First-principles data

formula	space group	system	lab value	functional	remark	result
Pd2GaGe	P21	-	-	r2SCAN meta-GGA	-	enthalpy of formation -0.47 eV atom⁻¹
Ta2Te2O11	C2/c	-	-	r2SCAN meta-GGA	-	mean atomic volume 11.8 Å^3/atom
Li6TaSb17O48(021)	P1	-	-	r2SCAN meta-GGA	perhaps lowered by a distortion	surface energy σ 1.68 J m⁻²
YSnTe3	R3m	-	-	r2SCAN meta-GGA	-	magnetic moment per atom 0.00 Bohr magnetons per atom
PbScS2	R-3m	-	-	r2SCAN meta-GGA	-	magnetic moment per atom 0.00 Bohr magnetons per atom
Mg4RuRh6P6	Im-3m	-	-	GGA-PBEsol	-	bulk elastic modulus 182 GPa
NaCu2SbSe4	I-42m	-	-	r2SCAN+rVV10	-	magnetic moment per atom 0.00 Bohr magnetons per atom
Rb2MgH4(013)	Pnma	-	-	r2SCAN meta-GGA	-	surface energy σ 0.24 J m⁻²
In6W4Se17	P3	-	-	vdW-DF3-opt2	-	density ρ 6.81 g/cc; formation energy ΔEcp relative to the most competing phases 35 meV/atom
ScMnCo2	Fm-3m	-	-	r2SCAN meta-GGA	-	bulk elastic modulus 143 GPa
AgAu2V3O12	C2/c	-	-	r2SCAN+U	-	density ρ 5.08 g/cc; formation energy ΔEcp relative to the most competing phases 70 meV/atom
BaRuGe	P4/nmm	-	-	r2SCAN+rVV10	-	bulk elastic modulus 32 GPa
CaFe2O4-type strontium yttrate	-	-	band gap = 6.1 eV (vacuum-ultraviolet reflectance)	HSE06 hybrid DFT	-	theoretical E_gap 5.31 eV
Ta3SiTe6	Pnma	-	-	r2SCAN+rVV10	-	mean atomic volume 26.0 Å^3/atom
MoO3 (molybdic anhydride)	I23	interstitial copper atom	-	SCAN	in a cell of 16 atoms, may include the filling of a band	binding energy Eb of one inserted Cu atom -0.09 eV
Ba4Pb3TiO12	R-3c	-	-	HSE06 hybrid DFT	-	enthalpy of formation -2.05 eV atom⁻¹